Simulation summary

At the DFT (r2SCAN) level, MoWGe2Si2 [Amm2] shows a DOS near E_F (about ±0.4 eV) of 0.146 states/eV per atom and a formation energy referenced to the Fmm2 phases of WGeSi and MoGeSi of -1.867 meV per atom.
According to vdW-DF-cx, a (101)-oriented Al5Rh4Ru surface [P4/mmm] (11.7 Å thick film) has a work function of 4.10 eV.
According to DFT-PBEsol, AlNiGd [P-62m] has a magnetization M of 2.38 μ_B/atom.
At the DFT (r2SCAN) level, a Sn substitutional on Pb (6-fold site) in Pb2Pd3Se2 [R-3m] (sublattice concentration 1/8) shows a DOS near E_F (about ±0.4 eV) of 0.350 states/eV per atom.
According to DFT (r2SCAN), a neutral N vacancy in Ti4AuSbN2 [P-6m2] (32-atom cell) has an average nearest-neighbor outward relaxation at the defect site of 0.053 Å and a largest atomic shift in the host crystal of 0.084 Å.
At the PET-OMat-S (machine-learned potential) level, SnFe13Ge2 [P4/mmm] shows a Hill-averaged shear modulus G_H of 54.86 GPa, a Hill Young's modulus E_H of 143.7 GPa, a Γ-point frequency of the computational cell's topmost phonon branch of 300.2 1/cm, a formation energy referenced to the Pm-3m phases of Fe13Ge3 and Fe13Sn3 of 9.805 meV per atom and a ν_H of 0.309.
At the hybrid DFT (HSE06) level, a neutral vacancy on the S sublattice in BaHSI [P6_3mc] (32-atom supercell, elemental reference states) shows a formation energy E_f of 2.32 eV.
According to HSEsol, a (001)-oriented ordered In0.5Al0.5Se surface [C2/c] (22.1 Å thick film) has an electron affinity (EA) of 4.02 eV.
According to AM05, P substituting for N in Ni3N [P6322] (25% P) has a DOS near E_F (about ±0.4 eV) of 0.692 states/eV per atom.
According to PBEsol+SOC, a Cs substitutional on Rb (12-fold site) in ErRb3P2O8 [P-3m1] (with 16.7% cesium) has a calculated largest spacing between adjacent energy levels near the Fermi level of 3.513 eV and a calculated energy gap between occupied and unoccupied states of 0.163 eV.
According to HSE12s, a (110)-oriented Al5Ni4Ti surface [P4/mmm] (8.0 Å thick film) has a calculated bandgap energy of 0.00 eV.
According to WC, Ba4Pb2HfO8 [I4/mmm] (remark: doubtful: it includes the strain energy of another functional's geometry) has a formation energy referenced to the Fm-3m phases of Ba6HfO8 and Pb6HfO8 of -25.18 meV per atom.
At the DFT (r2SCAN) level, Bi2Au2NaK3 [Pm] shows a calculated largest spacing between adjacent energy levels near the Fermi level of 0.870 eV and a calculated energy gap between occupied and unoccupied states of 0.870 eV.
At the TPSSh level, Hf substituting for Al in AlN [F-43m] (6.25% Hf) (remark: doubtful) shows a total spin magnetic moment of the cell of 0.000 μB and a max. atomic spin moment m_s of 0.000 μB.
According to MACE-MPA-0 (machine-learned potential), InY3O [P6_3/mmc] has an incompressibility of 62 GPa.
According to DFT (r2SCAN), a (001)-oriented AuYMg2 surface [Cmcm] (12.0 Å thick film) has a DOS near E_F (about ±0.2 eV) of 0.643 states/eV per atom.
At the hybrid DFT (HSE06) level, a (11-20)-oriented IrKS2 surface [P-3m1] (7.3 Å thick film) shows a calculated bandgap energy of 1.41 eV.
At the DFT (r2SCAN) level, a neutral Mo-on-Os antisite defect in AlOsMoLi [F-43m] (supercell size: 32 atoms) shows a DOS near E_F (about ±0.4 eV) of 0.352 states/eV per atom.
According to r²SCAN+SOC, a (11-20)-oriented Sn3Au3CuIn2 surface [P3m1] (4.6 Å thick film) has a work function of 4.40 eV.
According to rVV10, a neutral Se vacancy (next to 3 Mn) in LiZrMn2Se6 [P-3m1] (30-atom cell) has a DOS near E_F (about ±0.4 eV) of 0.494 states/eV per atom, a DOS spin polarization near E_F of 20.98 %, a total spin magnetic moment of the cell of 22.81 μB and a max. atomic spin moment m_s of 3.796 μB.
According to DFT-PBEsol, a Bi substitutional on Hf in MoNb4HfN6 [R3] (sublattice concentration 1/4) has a DOS near E_F (about ±0.4 eV) of 0.232 states/eV per atom.
According to optB86b-vdW, AlRh2Mn [Fm-3m] has a magnetization M of 1.02 μ_B/atom.
According to PET-OMat-S (machine-learned potential), a (100)-oriented Zn2IrY8 surface [C2/m] (8.4 Å thick film) has an E_surf of 0.99 J/m^2.
At the r²SCAN+D3(BJ)-ATM level, Si substituting for P (3-fold site) in Ca3Cu2Zn2P4 [P-3m1] (1 in 12) (remark: doubtful) shows a total spin magnetic moment of the cell of 0.249 μB and a max. atomic spin moment m_s of 0.025 μB.
At the optB88-vdW level, a (110)-oriented NiNb surface [P4/mmm] (3.8 Å thick film) (remark: doubtful: it includes the strain energy of another functional's geometry) shows an E_surf of 2.26 J/m^2.
At the hybrid DFT (HSE06) level, a (101)-oriented Cs2TeI4 surface [I4/mmm] (12.9 Å thick film) shows an ionization energy of 5.53 eV.
According to hybrid DFT (HSE06), a Ta substitutional on Zr in Al2NiIr2MnZr2 [P-4m2] (sublattice concentration 1/8) has a DOS near E_F (about ±0.4 eV) of 0.262 states/eV per atom.
According to PET-MAD-S 1.6 (machine-learned potential), a Si substitutional on Al in AlGaLa [P6_3/mmc] (sublattice concentration 1/8) has a substitution energy E_sub of -0.39 eV.
According to DFT (LDA), CaMgZn2Al2 [P-3m1] has a DOS near E_F (about ±0.4 eV) of 0.386 states/eV per atom.
At the r²SCAN+D3(BJ) level, a Lu substitutional on Ag in silver tetracyanoborate [P-43m] (sublattice concentration 1/4) (remark: doubtful: differences from other cells or methods may come from unequal k-meshes, smearings or other settings) shows a max. atomic spin moment m_s of 0.214 μB.
Experimentally, TeO2 (P41212) has a band gap of 3.58 eV (powder, 295 K, diffuse reflectance). At the hybrid DFT (HSE06) level, α-tellurium dioxide shows a calculated bandgap energy of 4.16 eV.
According to DFT (r2SCAN), Rb2H2Te [C2/c] has an E_f of -0.74 eV atom⁻¹.